Calculated properties

formula  symmetry  system  method  remark  result  experiment
TaNbC2  P-6m2  -  PBE  -  atomic volume 11 Å³/atom  -
Li2Ag2SeTe  P4mm  -  PBEsol  -  atomic volume 20 Å³/atom  -
ordered Hf0.5Zr0.5C  P4/mmm, No. 123  -  revPBE  -  density of electronic states g(E) within roughly 0.4 eV on either side of the Fermi level 0.151 states/eV per atom  -
Hf2GeSiO8  R3m, No. 160  -  PBE  -  computed min. direct gap 4.463 eV  -
MoSeTe  R3m, No. 160  +1.2% (0001) biaxial strain  PBE+D3(BJ)  without LO-TO splitting  highest optical phonon frequency at Γ 315 cm⁻¹  -
Ni2PCl  P-4m2  -  PW91  -  computed Eg 0.0 eV  -
Al4HfGeSi2O14  Cm, No. 8  -  rSCAN  doubtful  mh* (harmonic average over directions) 3.031 m_e  -
Zn6SeTe5  P3m1  -  Stillinger-Weber (force field)  -  atomic volume 27 Å³/atom  -
MoW3  Fm-3m  on the lattice of Nb3Mo  PBEsol  -  density of electronic states g(E) within roughly 0.2 eV on either side of the Fermi level 0.546 states/eV per atom  -
BaBrI  F-43m  -  HSE06  -  computed Eg 5.2 eV  BaBrI (Pnma): optical gap 5.3 eV (78 K)
NiPtCuAl  F-43m, No. 216  -  PBE  -  atomic volume 13 Å³/atom  -
CdMnCl4  -  isolated sheet, in-plane uniaxial ε = +2%, ⊥ shortest lattice translation  PBE  -  VBM depth below vacuum 6.5 eV  -
Zr2CN  R-3m  -  revPBE  -  density of electronic states g(E) within roughly 0.2 eV on either side of the Fermi level 0.257 states/eV per atom; mean carrier speed at the Fermi energy 8.047 10⁵ m/s  -
TiPtSi2  P2_1/m, No. 11  +0.75% (001) biaxial strain  PBE  -  density of electronic states g(E) within roughly 0.2 eV on either side of the Fermi level 0.325 states/eV per atom  -
K2TeO3 (potassium tellurate(IV))  P-3, No. 147  -4.5% biaxial strain parallel to (0001), zero out-of-plane strain  PET-OMat-S+D3(BJ) (machine-learned potential)  -  total energy per atom referenced to zero strain 22.61 meV atom⁻¹; mean in-plane stress σ∥ (positive = tensile) -4.439 GPa  -
HfTaCN  P4/mmm, No. 123  -  PET-MAD-S 1.6 (machine-learned potential)  -  E_f -1.3 eV/atom  -